DFT results

At the HSE level, two-layer pseudowollastonite (CaO3Si) [C2/c, no. 15] shows a computed smallest direct band-gap energy E_g,dir of 6.58 eV.
At the HSE level, LiBaI3 [Pm-3m] shows a computed smallest direct band-gap energy E_g,dir of 3.67 eV.
At the HSE level, tetragonal Br2Cl2Te [I-42m, no. 121] shows a computed smallest direct band-gap energy E_g,dir of 3.52 eV.
At the HSE level, Cs2TeO3 [P-3m1] shows a computed smallest direct band-gap energy E_g,dir of 4.84 eV.
At the HSE level, tetragonal GeInLiTe4 [I-4, no. 82] shows a computed smallest direct band-gap energy E_g,dir of 1.97 eV.
At the r²SCAN level, NbP3O10 [P1] shows a computed smallest direct band-gap energy E_g,dir of 4.29 eV.
At the HSE level, AgSeF5 [Fmm2] shows a computed smallest direct band-gap energy E_g,dir of 4.93 eV.
According to HSE, AgAl2PSe2 [I-4m2] has a computed smallest direct band-gap energy E_g,dir of 2.23 eV.
According to HSE06+D3, monoclinic Hg2PbS3 [C2, no. 5] has a computed smallest direct band-gap energy E_g,dir of 2.51 eV, a density ρ of 8.03 g/cm^3 and a formation energy ΔE_cp relative to the most competing phases of 22 meV/atom.
According to HSE, orthorhombic BiI3 [Cmcm, no. 63] has a computed smallest direct band-gap energy E_g,dir of 2.92 eV. In experiments on BiI3 (R-3), the smallest direct gap is 1.96 eV (single crystal, spectroscopic ellipsometry).
According to HSE, trigonal Ge2S3 [P-31m, no. 162] has a computed smallest direct band-gap energy E_g,dir of 2.62 eV.
According to r²SCAN, monoclinic NaO3V [Pm, no. 6] has a computed smallest direct band-gap energy E_g,dir of 2.32 eV. Measurements on NaO3V (C2/c) find a band gap of 3.1 eV (powder, 295 K, diffuse reflectance).
According to HSE, orthorhombic BNaO7P2 [Pcca, no. 54] has a computed smallest direct band-gap energy E_g,dir of 7.83 eV.
According to r²SCAN, trigonal Cl6CuPa [P-31m, no. 162] (spin-paired calculation) has a computed smallest direct band-gap energy E_g,dir of 0.92 eV.
According to HSE, cubic H6Rb2Si [Fm-3m, no. 225] has a computed smallest direct band-gap energy E_g,dir of 3.58 eV.
According to r²SCAN, TaO2I [Cmcm] has a computed smallest direct band-gap energy E_g,dir of 1.28 eV.
At the HSE level, rhombohedral GaLiMgO6Te [R3, no. 146] shows a computed smallest direct band-gap energy E_g,dir of 4.31 eV, a density ρ of 5.41 g/cm^3 and a formation energy ΔE_cp relative to the most competing phases of 44 meV/atom.
According to HSE, hexagonal OSr [P63/mmc, no. 194] has a computed smallest direct band-gap energy E_g,dir of 4.57 eV. Experiment gives OSr (Fm-3m) a smallest direct gap of 5.79 eV (at X, at an unstated temperature, by optical measurements, on a single crystal).
At the HSE level, CuTe2I [P21/c] shows a computed smallest direct band-gap energy E_g,dir of 1.62 eV. In the lab, CuTe2I (P21/c) shows an optical gap of 1.2 eV (single crystal, 298 K, spectral reflectance).
According to r²SCAN+D4, hexagonal ILiO3 [P63, no. 173] has a computed smallest direct band-gap energy E_g,dir of 4.33 eV.
According to HSE, tetragonal ClO4PaPb2 [P4/mmm, no. 123] has a computed smallest direct band-gap energy E_g,dir of 3.43 eV.
According to HSE, orthorhombic O5P2 [Fdd2, no. 43] has a computed smallest direct band-gap energy E_g,dir of 7.63 eV.
According to HSE, orthorhombic BaS3 [P21212, no. 18] has a computed smallest direct band-gap energy E_g,dir of 2.08 eV. In the lab, BaS3 (P-421m) shows an optical gap of 2.6 eV (give or take 0.1, at room temperature, from a Tauc plot of transmittance, on a polycrystalline film).
According to HSE, orthorhombic AlBr4Li [Cmcm, no. 63] has a computed smallest direct band-gap energy E_g,dir of 5.10 eV.